Simulation summary

HSE run on Co3Pt2Ni4 (space group C2/m), (110) facet, 9.7 Å film finished: work function = 4.38 eV
HSE run on Sr2BiF2 (space group I4/mmm) finished: density of states within about 0.4 eV of the Fermi level = 0.140 states/eV per atom
GGA-PBEsol run on RuNiCu2 (space group R3m), (11-20) facet, 3.9 Å film finished: mean distance to the nearest neighbour = 2.395 Å, distance between the film's outermost nuclei = 2.430 Å, shortest distance between two atoms = 2.307 Å
HSE run on Tl2O (space group R-3m), neutral copper interstitial, 24-atom cell finished: calculated widest gap near the Fermi level = 0.577 eV, calculated gap between filled and empty levels = 0.000 eV
HSE run on Li2SrGeS4 (space group I-42m), (100) facet, 6.5 Å film finished: calculated smallest direct gap = 4.035 eV; vs observed: bulk Li2SrGeS4 (I-42m): band gap 3.75 eV (powder, optical absorption edge)
r²SCAN run on Rb2PoCl6 (space group I4/m), V substituting for Po, 1 in 4 finished: calculated widest gap near the Fermi level = 0.720 eV, calculated gap between filled and empty levels = 0.000 eV
DFT-LDA run on Zn7Ga3 (space group P-1) (remark: doubtful: it includes the strain energy of another functional's geometry) finished: formation energy = 0.05 eV per atom
HSE run on Ca2Pd4AlGe3 (space group P-4m2), neutral palladium self-interstitial, 30-atom cell, from the pure elements (remark: doubtful: it includes the strain energy of another functional's geometry) finished: formation energy = 0.51 eV
PET-OMAD-S (machine-learned potential) run on Sr3Pd (space group Cmcm), strontium-site calcium (14-fold site), 1 in 18 finished: substitution energy = -0.03 eV
HISS run on HfTi2SiC4 (space group P3m1), (11-20) facet, 5.0 Å film finished: electron affinity = 2.90 eV
r²SCAN run on KAgCO3 (space group Pcca), neutral vacancy on the carbon sublattice, 24-atom cell finished: mean outward shift of the defect site's first shell of neighbours = -0.141 Å, largest shift of a host atom = 0.484 Å
r²SCAN run on MgCdTe2 (space group R3m) finished: volume = 34.5 Å³ per atom
DFT-LDA run on SnGe13C2 (space group Cm), germanium-site arsenic (site 1 of 13), 1 in 39 (remark: doubtful: it includes the strain energy of another functional's geometry) finished: substitution energy = 0.66 eV
HSE run on MoCo3Al2 (space group P4/mmm), (110) facet, 7.7 Å film finished: work function = 4.63 eV
PBEsol+DMFT run on BaYMnS4 (space group P2_1/m), barium-site calcium, 1 in 4 finished: largest lasting moment of a d shell in the paramagnet = 3.665 μB, largest instantaneous moment of a d shell = 3.819 μB
vdW-DF-cx+U+SOC run on HoNi4Au (space group F-43m), holmium-site lutetium, 1 in 4 finished: density of states within about 0.4 eV of the Fermi level = 1.182 states/eV per atom, net spin moment of the cell = 11.29 μB, largest spin moment on one atom = 3.858 μB, largest orbital moment on one atom, in size = 3.684 μB